Computed values

Pb2SSe (space group P-3m1, trigonal)
functional: HSE06
computed band-gap energy: 1.74 eV
experiment: PbS0.5Se0.5 (alloy, Fm-3m): band gap = 0.33 eV (300 K)

TiO2 (space group P42/nmc)
functional: AM05
remark: doubtful: the cell is unstable against strain in DFT
C11: 284.8 GPa
C12: 337.7 GPa
C13: 65.72 GPa
C33: 188.5 GPa
C44: -177.2 GPa

Heusler LuCu2In
functional: PBEsol
D_calc: 10.34 g/cm^3
mean nearest-neighbour distance: 2.791 Å
a-axis length: 6.446 Å
average Cu-site bond length (8 nearest neighbors): 2.791 Å
experiment: a = 6.509 Å (diffraction)

S (space group P3121)
functional: PBEsol
computed band-gap energy: 2.35 eV
experiment: S (native sulfur, Fddd): band gap = 2.6 eV (approximate)

wurtzite InP (space group P63mc)
functional: PBEsol
computed E_g (direct): 0.658 eV
experiment: InP (P63mc): band gap = 1.42 eV (nanostructure, 300 K, photoluminescence)

InTaO4 (space group Cmmm, orthorhombic)
functional: GW (G₀W₀@PBE)
computed band-gap energy: 3.78 eV

Li2CdSiS4 (space group I-4, tetragonal), -1% uniaxial strain parallel to [001]
functional: PBE+D3(BJ)
strain energy: 0.192 meV/atom
stress along the uniaxial loading direction (positive for tension): -0.273 GPa

Ni3Pb2S2 (space group R-3m, rhombohedral), (0001) in-plane biaxial strain of +1.5%
functional: PBE
strain energy: 1.925 meV/atom
half-trace of the in-plane stress tensor (compression negative): 1.265 GPa

4H-SiC (space group P63mc), -1.6% biaxial strain in the (0001) plane
functional: Tersoff (force field)
atomic volume: 10.1 Å3/atom
experiment: unstrained SiC (51-layer polytype, R3m): volume = 10.34 Å³/atom (diffraction)

CaCuP (space group P63/mmc, hexagonal), (0001) in-plane biaxial strain of +1.5%
functional: PBEsol
atomic volume: 18.2 Å3/atom

HfZrVN3 (space group P3m1)
functional: PET-OMat-S (machine-learned potential)
Voigt–Reuss–Hill shear modulus: 131.6 GPa
E_VRH: 332.1 GPa
C11: 384.4 GPa
C12: 139.7 GPa
C13: 165.3 GPa
C33: 384.5 GPa

Y2SnSiO7 (space group Cm, monoclinic), keeping the Y2GeSiO7 lattice
functional: r²SCAN
mean nearest-neighbour distance: 1.830 Å
average Sn-site bond length (4 nearest neighbors): 1.934 Å